DFT results

Crystal; Symmetry; Case; measured; Functional; Ionization potential [eV]
SnSi2N4(010) surface; P2_1/m; film 4.6 angstroms in thickness; -; r2SCAN meta-GGA; 5.9
Na3Li3Sb2; P3m1; (11-20) surface, 10.1 Å film; -; GGA-PBE; 3.4
CdZn3O4(010) surface; Cm; film 6.6 angstroms in thickness; -; GGA-PBE; 5.9
Sb2Te3; R-3m; nanosheet, 2-layer stack; -; r2SCAN+D3(BJ); 4.7
In2AlP3(11-20) surface; P3m1; film 4.1 angstroms in thickness; -; PBEsol+D3; 5.6
alpha-GeSe; Pnma; nanosheet, 1 ML; GeSe (orthorhombic (GeS-type, Pnma)): ionisation energy = 5.47 eV (photoemission); r2SCAN meta-GGA; 4.6
antifluorite Li2Se(111) surface; -; film 6.9 angstroms in thickness; -; DFT-LDA; 4.8
orthorhombic PbF2(001) surface; -; film 11.5 angstroms in thickness; -; GGA-PBE; 6.5